Simulation summary

We ran DFT (PBEsol) on LiHNb₂O₆ in No. 146 (P = 3 GPa) and found that its harmonic mean of the directional hole effective masses is 1.647 mₑ.
We ran PBE+D3 on 4H-SiC in No. 186 (starting from the P63mc structure) (remark: doubtful: it includes the strain energy of another functional's geometry) and found that its energy per atom referenced to the R3m structure is -0.66 meV per atom.
We ran DFT (PBE) on Al₂NP in No. 156 and found that its softest optical mode frequency at q = 0 (negative if unstable) is 144.1 cm-1.
We ran MACE-MPA-0 (machine-learned potential) on NaI in No. 225 and found that its volume is 34.9 Å³ per atom. In experiments on it, the volume is 33.90 Å³/atom (diffraction).